First-principles data

PET-MAD-S 1.6 (machine-learned potential) predicts that Hf2NbC2N (Imm2) has a lowest optical phonon at the zone centre (negative if imaginary) of 124.4 cm⁻¹. B1WC predicts that GeBiTe3 (R-3) (cell parameters taken from SiBiTe3) has a computed band gap of 1.09 eV. DFT-PBEsol predicts that Hf5Mo4Fe (P4/mmm) has a volume of 17.2 Å³ per atom. DFT-HSE06 predicts that kesterite ZnCu2GeSe4 has an onset of strong absorption (10 per μm) of 2.209 eV, a reflectance at 589 nm of 27.83 %, a refractive index at 589 nm of 3.192, an extinction coefficient at 589 nm of 0.344, a refractive index at 193 nm of 2.479 and an extinction coefficient at 193 nm of 1.545. DFT-r2SCAN gives AuGa (P21/m) (remark: doubtful) a mean Fermi velocity of 9.671 10⁵ m/s. SevenNet-0 (machine-learned potential) gives Tl2Cu2TiSe4 (C2/m) a shear modulus (Hill average) of 6.37 GPa, a Young's modulus (Hill average) of 17.39 GPa, a Poisson's ratio (Hill average) of 0.364, a longitudinal speed of sound in a polycrystal of 2.033 km/s, a transverse speed of sound in a polycrystal of 0.941 km/s and an elastic Debye temperature of 110.9 K. MACE-MPA-0 (machine-learned potential) gives Cd2Zn5Se7 (R3m) a shear modulus (Hill average) of 20.28 GPa, a Young's modulus (Hill average) of 53.66 GPa, an elastic constant C11 of 82.56 GPa, an elastic constant C12 of 35.37 GPa, an elastic constant C13 of 30.52 GPa and an elastic constant C33 of 96.81 GPa. DFT-r2SCAN predicts that ZnHgV2O7 (C2) (C2 order with 100% unlike pairs) has a volume of 13.3 Å³ per atom. DFT-PBEsol gives Mg4La2AuAg (Amm2) ((010)-plane biaxial strain: +3.6%) a computed band gap of 0.00 eV. DFT-PBEsol predicts that Al5Ga3P4As4 (P1) (-3% [100] uniaxial strain) has a volume of 17.2 Å³ per atom. DFT-PBEsol gives GdCuAl4Ge2 (R-3m) a density of 5.276 g/cm³, a mean distance to the nearest neighbour of 2.540 Å, a lattice constant a of 4.119 Å, a lattice constant c of 30.46 Å and a mean distance from the Gd site to its 6 nearest neighbours of 2.932 Å. GLLB-SC predicts that MgHgZn2S4 (I-42m) has an electron effective mass of 0.22 electron masses. In the lab, AmI2 (P21/c) shows a volume of 41.68 Å³/atom (diffraction). DFT-PBEsol predicts that AmI2 (americium diiodide) (P2_1/c) (remark: doubtful) has a volume of 37.0 Å³ per atom. LAK gives Al4SiC4 (P63mc) (remark: doubtful: it includes the strain energy of another functional's geometry) a formation energy of -0.18 eV per atom. MS2 gives GeSe3 (P2_1/m) (remark: doubtful: it includes the strain energy of another functional's geometry) a formation energy of -0.01 eV per atom. DFT-HSE06 gives V3MoN2 (P3m1) a volume of 10.7 Å³ per atom. DFT-HSE06 gives IrCoSi (P4/nmm) a density of states within about 0.2 eV of the Fermi level of 0.397 states/eV per atom. DFT-PBEsol predicts that Au4Ag4Ge (I4/mmm) (cell parameters taken from Au4Ag4Sn) has a density of states within about 0.2 eV of the Fermi level of 0.300 states/eV per atom. DFT-HSE06 predicts that β-MoGe2 (I4/mmm) (-1.2% biaxial strain in the (100) plane) has a density of states within about 0.2 eV of the Fermi level of 0.056 states/eV per atom. LAK predicts that Mg2Sc3AlO8 (R-3m) has a computed smallest direct gap of 4.987 eV. SevenNet-0+D3(BJ) (machine-learned potential) predicts that Bi2InGaC2O2 (P3m1) (on the lattice of Y2InGaC2O2) has an elastic constant C44 of 20.64 GPa, a Poisson's ratio (Hill average) of 0.432, a longitudinal speed of sound in a polycrystal of 5.023 km/s, a transverse speed of sound in a polycrystal of 1.734 km/s and an elastic Debye temperature of 239.6 K. r2SCAN+D4 gives C12H8Br2AuN4 (P-1) (at 10 GPa) a computed band gap of 0.00 eV. LAK predicts that Hf3ZrO8 (R-3m) (remark: doubtful: it includes the strain energy of another functional's geometry) has a formation energy of -3.83 eV per atom. DFT-r2SCAN predicts that Mg3GaSn4 (Pmmm) ((001)-plane biaxial strain: -1%) has a lattice constant a of 4.268 Å, a lattice constant b of 4.457 Å, a lattice constant c of 9.689 Å, a density of 5.563 g/cm³, a mean distance to the nearest neighbour of 3.086 Å and a shortest distance from Ga to its first shell of neighbours of 3.086 Å. PBEsol+SOC gives LaGdGeN2O2 (P3m1) a magnetic moment of 0.99 μB per atom. DFT-r2SCAN predicts that Ba3SrTaNbO9 (P3m1) (+3% biaxial strain in (0001), no Poisson relaxation) has an energy relative to the unstrained cell of 21.65 meV/atom and a mean in-plane stress, positive in tension of 7.250 GPa. MACE-MPA-0+D3(BJ) (machine-learned potential) predicts that Ca2CdPBi (Cmc2_1) has a volume of 26.1 Å³ per atom. DFT-r2SCAN gives Hf2VRu (P4/mmm) (remark: not the ground state) a magnetic moment of 0.70 μB per atom. DFT-HSE06 gives CaNaAuGeS4 (C2) (-1.5% biaxial strain in the (010) plane) a computed smallest direct gap of 2.804 eV, a hole mass (harmonic mean over directions) of 0.861 m_e, an energy relative to the unstrained cell of 2.933 meV/atom and a mean in-plane stress, positive in tension of -1.232 GPa. DFT-PBEsol predicts that BaReF6 (R-3) has a volume of 23.1 Å³ per atom. As measured, SrC2 (I4/mmm) has a volume of 19.09 Å³/atom (diffraction). MACE-MPA-0+D3(BJ) (machine-learned potential) gives tetragonal strontium acetylide a volume of 18.5 Å³ per atom. LAK gives LaIn2BiSe4 (P2/m) ((010)-plane biaxial strain: +2.4%) (remark: doubtful) a refractive index at 589 nm of 4.163 and an extinction coefficient at 589 nm of 0.524.